1. In3NAs2 [Imm2, orthorhombic], ε_biax = +2% in the (001) plane: PET-OMAD-S+D3(BJ) (machine-learned potential) average volume per atom 23 A^3/atom
2. ordered In0.75Ga0.25 [Cmmm, orthorhombic], at 4 GPa: DFT-LDA (remark: doubtful) average band velocity magnitude at E_F 11.45 10⁵ m/s
3. CuCo [Fd-3m, cubic]: GGA-PBEsol average volume per atom 11 A^3/atom
4. stishovite (silicon dioxide): PW91 theoretical E_g^dir 5.206 eV [measured: optical gap 8.75 eV (single crystal, 290 K, optical absorption threshold)]
5. Co3NaC [Amm2, orthorhombic]: GGA-PBE cell parameter a 4.848 Å, unit-cell edge length b 5.158 Å, lattice constant c 8.911 Å
6. YSc2AlN4 [Pmm2]: PET-OMat-S (machine-learned potential) average volume per atom 12 A^3/atom
7. TaNb [P4/mmm]: GGA-PBE theoretical band gap 0.0 eV
8. silver bismuth disulfide (AgBiS2) [R-3m, rhombohedral], constrained to the AgBiSe2 lattice: GGA-PBE mean nearest-neighbour (NN) spacing 2.929 Å, average S-site bond length (6 nearest neighbors) 2.934 Å
9. C15 Mn2Zr: SevenNet-0 (machine-learned potential) lowest ω_opt(Γ) (< 0 if imaginary) 97.35 cm-1
10. W2LaLiS8 [I-4, tetragonal]: PET-MAD-S 1.6 (machine-learned potential) average volume per atom 24 A^3/atom
11. MoPt2-type Ni2V, under biaxial strain of -1.5% in the (100) plane, other dimensions fixed: MS2 theoretical band gap 0.0 eV
12. FeInNP [Pmm2, orthorhombic], under biaxial strain of +3% in the (001) plane, other dimensions fixed: WC density of electronic states g(E) within roughly 0.2 eV on either side of the Fermi level 0.608 states/eV per atom, average band velocity magnitude at E_F 3.379 10⁵ m/s
13. Ti2AlLiO6 [Pmm2, orthorhombic]: r²SCAN (remark: doubtful) direction-averaged hole mass m_h (harmonic mean) 3.502 mₑ
14. ZnBe5Hg3Cd3S12 [P31m, trigonal], under biaxial strain of -4.5% in the (0001) plane, other dimensions fixed: MACE-MPA-0 (machine-learned potential) elastic strain energy 35.23 meV/atom, average of the two in-plane principal stresses (tension taken as positive) -6.754 GPa
15. CdNiO4 [Amm2, orthorhombic], at 5 GPa: PBE+D3(BJ) cell parameter a 3.674 Å, unit-cell edge length b 3.010 Å, lattice constant c 11.32 Å, density 6.238 g/cc, mean nearest-neighbour (NN) spacing 1.945 Å, distance from oxygen to the closest atom in its first coordination shell 1.888 Å
16. ordered MoS0.5Se1.5 [P-3m1, trigonal], P-3m1 chemical order, 20% hetero-pairs: r2SCAN+rVV10 theoretical band gap 0.6 eV
17. lanthanum orthoferrite (LaFeO3) [Pm-3m, cubic]: LDA (VWN) magnetic moment per atom 0.5 μB per atom [measured: LaFeO3 (orthorhombic perovskite, Pnma): saturation moment per atom 0.0088 μB (single crystal, in a saturating field, weak ferromagnetic moment of canted antiferromagnet, bulk)]
18. Bi2Zn3 [Pn-3m, cubic]: GGA-PBEsol average volume per atom 27 A^3/atom
19. Mn6LaGe4P2 [Cmcm, orthorhombic]: GGA-PBE average volume per atom 15 A^3/atom
20. indium triiodide (InI3), 2D sheet: GGA-PBE ΔH_f -0.6 eV atom⁻¹
21. HfSi5N8 [R-3m, rhombohedral]: r²SCAN (remark: without LO-TO splitting) highest optical phonon frequency at Γ 958 cm-1
22. Ga2AlP3 [Cmc21], Cmc21 order with 33% unlike pairs: GFN1-xTB (tight binding) average volume per atom 22 A^3/atom
23. indium(II) telluride (InTe) [P-6m2, hexagonal], ε_biax = -1.5% in the (0001) plane: PBE+D4 direction-averaged hole mass m_h (harmonic mean) 0.132 mₑ, elastic strain energy 3.127 meV/atom, average of the two in-plane principal stresses (tension taken as positive) -0.984 GPa [measured: unstrained InTe (tetragonal, I4/mcm): hole mass 0.26 m_e]
24. Al2LuLaO6 [R32, rhombohedral], ε_biax = -2.4% in the (0001) plane: GGA-PBE conduction-band effective mass 1.42 mₑ
25. CdZnS2 [P3m1], -4.5% biaxial strain in the (0001) plane: HSEsol theoretical band gap 2.0 eV
26. diplatinum silicide (Pt2Si) [P6_3/mmc, hexagonal], at 16 GPa: GGA-PBEsol density of electronic states g(E) within roughly 0.2 eV on either side of the Fermi level 0.481 states/eV per atom
27. BiTaSe4 [Cm], +2% biaxial strain in the (100) plane: r²SCAN density of electronic states g(E) within roughly 0.2 eV on either side of the Fermi level 0.281 states/eV per atom
28. Cd8SSeTe6 [Pmm2]: Stillinger-Weber (force field) bulk elastic modulus 46 GPa
29. MnCuO2 [P-1, triclinic], under biaxial strain of +2.4% in the (100) plane, other dimensions fixed: vdW-DF-cx magnetic moment per atom 0.0 μB per atom
30. Cs2PNO6 [Pm, monoclinic], ε_biax = -1% in the (100) plane: GGA-PBEsol longest Cs bond length in the first coordination shell 3.651 Å, strain component in the direction normal to (100) 1.225 %
31. anti-Ruddlesden-Popper Sr4P2O [I4/mmm, tetragonal]: PBE+D3 theoretical E_g^dir 1.336 eV
32. ordered In0.5Ga0.5AlO3 [Cm, monoclinic], under biaxial strain of +4.5% in the (010) plane, other dimensions fixed: GGA-PBEsol direction-averaged hole mass m_h (harmonic mean) 4.808 mₑ, elastic strain energy 47.37 meV/atom, average of the two in-plane principal stresses (tension taken as positive) 14.50 GPa